r2SCAN predicts that a Fe_Co center (site 1 of 3) in monoclinic UCo3 (No. 12) (1 in 27) has a substitution energy of 0.55 eV. HSE06 gives a Ba_Sr center (3-fold site) in hexagonal Sr5As3 (No. 193) (1 in 20) an electronic DOS in a window of about ±0.4 eV centered on the Fermi energy of 0.205 states/eV per atom. LDA gives Tl2SnF2BrCl3 (C2) (remark: doubtful: it includes the strain energy of another functional's geometry) a ΔH_mix relative to Tl2SnF2Cl4 (C2/m) and Tl2SnF2Br4 (C2/m) of 1.754 meV/atom. r2SCAN gives monoclinic Na2HgF4 (No. 12) a mean atomic volume of 14.8 Å³/atom. AM05 predicts that Sb substituting for P in Sr3MgP (Pm-3m) (1 in 8) (remark: doubtful: it includes the strain energy of another functional's geometry) has a substitution energy of 1.10 eV. HSE06 gives trigonal Sn2AsTe (No. 164) an electronic DOS in a window of about ±0.4 eV centered on the Fermi energy of 0.396 states/eV per atom. PBEsol+DMFT gives a Pb_V center in tetragonal VN (No. 109) (1 in 18) a largest long-lived d-shell local moment in the paramagnetic state of 0.295 Bohr magnetons and an instantaneous d-shell moment (maximum over sites) of 1.711 Bohr magnetons. SOGGA gives Pt7PdGe2Si6 (Pm) an electronic DOS in a window of about ±0.4 eV centered on the Fermi energy of 0.269 states/eV per atom. r2SCAN+rVV10 gives orthorhombic Bi2Fe4O9 (No. 26) a M_tot per cell of 40 Bohr magnetons and a maximum site-projected spin moment of 4.079 Bohr magnetons. As measured, Bi2Fe4O9 (Pbam) has an ordered moment of 3.52 μB (single crystal, for Fe, 15 K, single-crystal neutron diffraction). PBEsol gives orthorhombic TiTaNi2Si2 (No. 38) a lowest optical-branch frequency at the BZ center (negative for an imaginary mode) of 111.7 1/cm. r2SCAN+D3(BJ) gives a two-dimensional structure of rhombohedral Zr2PS2 (No. 166) (2 layers) an electronic DOS in a window of about ±0.2 eV centered on the Fermi energy of 0.371 states/eV per atom. HSE06 gives a S_O center (site 3 of 4) in orthorhombic La3AlO6 (No. 36) (1 in 24) a lattice parameter a of 9.428 Å, a unit-cell edge length b of 11.87 Å, a cell parameter along the c axis of 5.668 Å, a d_avg (doped site to nearest atom) of 2.219 Å and a volume change per atom of 2.497 %. HSE06 predicts that a neutral v_Ge center (next to 2 Si and 2 Sn) in triclinic Sn5Ge3Si4 (No. 1) (24-atom cell) has a calculated energy separation between the highest filled and lowest empty states of 0.000 eV. HSE06 predicts that tetragonal La9AlSn2 (No. 123) has an electronic DOS in a window of about ±0.4 eV centered on the Fermi energy of 0.990 states/eV per atom. SOGGA11 gives Hf substituting for Nb in Ti2NbSn (P42/mmc) (1 in 8) (remark: doubtful: it includes the strain energy of another functional's geometry) a substitution energy of -0.04 eV. rev-vdW-DF2 predicts that a two-dimensional structure of monoclinic Zr3S3Se2Te (No. 8) (1 layer) has an E_form of -1.38 eV per atom.